Calculated properties

Calculations on AlHg3CuO5 (P2_1, No. 4) with r²SCAN yield a mean atomic volume of 14.8 Å³ per atom.
With r²SCAN, we obtain for Fe2V5Si (Pn-3m, No. 224) a mean atomic volume of 12.5 Å³ per atom.
With r²SCAN, we obtain for BiLiO3 (R-3, No. 148) a mean atomic volume of 12.4 Å³ per atom.
Calculations on CuKS (Cmcm, No. 63) with r²SCAN+rVV10 yield a mean atomic volume of 26.4 Å³ per atom.
Calculations on CuYBaO3 (C2/m, No. 12) with r²SCAN yield a mean atomic volume of 16.8 Å³ per atom.
Calculations on Cr3La (I4/mmm, No. 139) with r²SCAN yield a mean atomic volume of 20.3 Å³ per atom.
With r²SCAN, we obtain for Y11Sb5O28 (Pm, No. 6) a mean atomic volume of 13.3 Å³ per atom.
Experiment gives TeF4 (P212121) a volume of 16.07 Å³/atom (diffraction). With r²SCAN+rVV10, we obtain for TeF4 (P212121) a mean atomic volume of 14.2 Å³ per atom.
Calculations on Ti8K7Te16 (R-3m, No. 166) with r²SCAN+rVV10 yield a mean atomic volume of 30.1 Å³ per atom.
With r²SCAN, we obtain for Mo2AlN5 (P-1, No. 2) a mean atomic volume of 14.1 Å³ per atom.
With r²SCAN, we obtain for ordered Cs0.5Rb0.5Au (Amm2, No. 38) a mean atomic volume of 38.2 Å³ per atom.
Calculations on Ga4O3 (P2_1/c, No. 14) with r²SCAN yield a mean atomic volume of 15.0 Å³ per atom.
With r²SCAN, we obtain for Ni3Ti3As (Pmm2, No. 25) (spin-restricted) a mean atomic volume of 13.3 Å³ per atom.
Calculations on ordered ScGa0.5Al0.5 (Fm-3m, No. 225) with r²SCAN yield a mean atomic volume of 18.9 Å³ per atom.
With r²SCAN, we obtain for Mn4N3 (P4/nmm) a mean atomic volume of 10.2 Å³ per atom.
With r²SCAN, we obtain for CaSi2Sb (P2_1, No. 4) a mean atomic volume of 25.8 Å³ per atom.